crystal; symmetry; system; method; remark; result; measured
cubic GaSe; Fm-3m; -; DFT (LDA); -; mean atomic volume 19 Å^3/atom; GaSe (P63/mmc): volume 24.24 Å³/atom (diffraction)
monoclinic AgGaP2Se4S2; C2; -; r2SCAN+D3(BJ); -; "highest Gamma-point phonon wavenumber of the calculated cell 537.9 1/cm; mixing energy relative to AgGaP2S6 and AgGaP2Se6 in the C2 structure 2.704 meV per atom"; -
trigonal ordered Ge0.125Si0.875; P3m1; in the unit cell of SnSi7; DFT (r2SCAN); -; "nearest-neighbor distance averaged over all atoms 2.411 Å; ⟨d_NN⟩ (Ge site, 4-fold coordination) 2.436 Å"; -
rhombohedral Ti2CuAl3; R-3m; (11-20) plane strained biaxially by +1.5%; hybrid DFT (HSE06); -; magnetization M 0.3 μB per atom; -
cubic Cs2SrCdCl6; Fm-3m; -; PET-MAD-S 1.6+D3(BJ) (machine-learned potential); -; "G_Hill 13.29 GPa; Young's modulus E in the Hill approximation 34.63 GPa; C11 57.66 GPa; C12 15.10 GPa; C44 9.60 GPa; polycrystalline Poisson's ratio ν (Hill average) 0.303"; -
CuAu-ordered Ga0.5Al0.5N; P-4m2; -; DD-RSH-CAM; -; calculated lowest direct band-gap energy E_dir 4.750 eV; -
monoclinic NbAu; P2_1/m; -; PET-OMAD-S (machine-learned potential); without LO-TO splitting; highest Γ-point phonon frequency 225 1/cm; -
ScRhNiIn; F-43m; -; HISS; -; lowest optical phonon frequency at Γ (imaginary shown as negative) 132.4 1/cm; -
anti-NiAs-type NbN; -; under an applied pressure of 2.5 GPa; DFT (r2SCAN); -; "mean density of states in a window of roughly ±0.2 eV centred on E_F 0.178 states/eV per atom; average v_F 4.624 10⁵ m/s; G_Hill 218.6 GPa; Young's modulus E in the Hill approximation 541.5 GPa; C11 636.2 GPa; C12 231.0 GPa"; "NbN (phase not stated) at ambient pressure: shear modulus 156 GPa (isotropic average); NbN (ε, hexagonal, P63/mmc) at ambient pressure: Young's modulus 480 GPa"
trigonal KIrS2; P-3m1; -; DD-r2SCANH; -; calculated lowest direct band-gap energy E_dir 2.550 eV; -
trigonal CaZn7O8; P3m1; (10-10) plane strained biaxially by +2.25%, remaining dimensions unchanged; DFT (r2SCAN); -; "nearest-neighbor distance averaged over all atoms 2.006 Å; minimum distance from Zn to its nearest neighbors 1.967 Å; longest Zn–X distance (X = first-shell neighbor) 2.041 Å"; -
cubic V3Si; Pm-3m; -; DFT (r2SCAN); -; mean atomic volume 13 Å^3/atom; V3Si (Pm-3n): volume 13.15 Å³/atom (diffraction)
rhombohedral CaNiF6; R-3; uniaxial strain ∥ [1-100]: +1.5%; DFT (r2SCAN); -; "strain energy per atom 0.208 meV per atom; applied uniaxial stress (σ > 0 for tension) 0.324 GPa"; -
monoclinic CdTlGaSe2Te2; C2; in the unit cell of CdInGaSe2Te2; DFT (r2SCAN); doubtful; "average electronic part of the relative permittivity 9.019; mean long-wavelength refractive index 3.003"; -
Ti2PtAl5; Cmmm; -; EAM (force field); -; mean atomic volume 16 Å^3/atom; -
Ir4P4Te3S; R3; -3% biaxial strain in the (0001) plane; DFT-PBEsol; -; calculated lowest direct band-gap energy E_dir 1.369 eV; -
tetragonal BaAg3Ge; I4mm; in the unit cell of BaAg3Pb; DFT (r2SCAN); -; mean density of states in a window of roughly ±0.2 eV centred on E_F 0.426 states/eV per atom; -
CsInS2; R-3m; -; DFT (r2SCAN); -; CBM effective mass 0.24 m₀; -
hexagonal Ti4GaC2Se; P-6m2; -; hybrid DFT (HSE06); -; mean atomic volume 13 Å^3/atom; -
orthorhombic BiN2F5; Immm; -; r2SCAN+D3(BJ); -; formation enthalpy -1.5 eV atom⁻¹; -
tetragonal YPd3Ga4; P4/mmm; -; PET-OMat-S (machine-learned potential); -; formation enthalpy -0.6 eV atom⁻¹; -
tetragonal Fe2Ni3Au; P4/mmm; in the unit cell of Fe2Ni3Cu; HSEsol; -; calculated electronic band gap 0.0 eV; -
tetragonal Ti3Cu2; I4/mmm; -; PET-OMat-S (machine-learned potential); -; lowest optical phonon frequency at Γ (imaginary shown as negative) 149.0 1/cm; -
cubic PdSn2; Fm-3m; -; DFT (r2SCAN); without LO-TO splitting; highest Γ-point phonon frequency 139 1/cm; -
NaRuO3; P21/m; -; optPBE-vdW; -; formation enthalpy -1.4 eV atom⁻¹; -
HfZrZn2; P4/mmm; -; hybrid DFT (HSE06); -; formation enthalpy -0.2 eV atom⁻¹; -
trigonal Au2In3; P-3m1; -; MACE-MPA-0 (machine-learned potential); -; "G_Hill 6.95 GPa; Young's modulus E in the Hill approximation 19.85 GPa; C11 64.56 GPa; C12 44.96 GPa; C13 38.84 GPa; C33 46.32 GPa"; -
tetragonal CrMn2Ni; P4/mmm; uniaxial strain ∥ [100]: +1.5%, transverse dimensions constant; optB88-vdW; doubtful; "mean density of states in a window of roughly ±0.2 eV centred on E_F 0.945 states/eV per atom; average v_F 2.261 10⁵ m/s; spin polarization near the Fermi level -20.07 %; maximum site-projected spin moment 3.150 μ_B"; -
BaSr2In; I4/mmm; -; hybrid DFT (HSE06); -; "mean density of states in a window of roughly ±0.2 eV centred on E_F 0.706 states/eV per atom; G_Hill 10.03 GPa; Young's modulus E in the Hill approximation 24.75 GPa; C11 31.16 GPa; C12 5.98 GPa; C13 11.86 GPa"; -
monoclinic Ta2Se3; P2_1/m; (010) plane strained biaxially by -2%; DFT-PBEsol; -; "mean density of states in a window of roughly ±0.2 eV centred on E_F 0.387 states/eV per atom; strain energy per atom 10.14 meV per atom; mean biaxial stress (tension positive) -4.334 GPa"; -
K3RbGe2As4; Cm; -; vdW-DF2; -; mean atomic volume 34 Å^3/atom; -
tetragonal Pd3Al; I4/mcm; -; LDA+SOC; -; formation enthalpy -0.7 eV atom⁻¹; -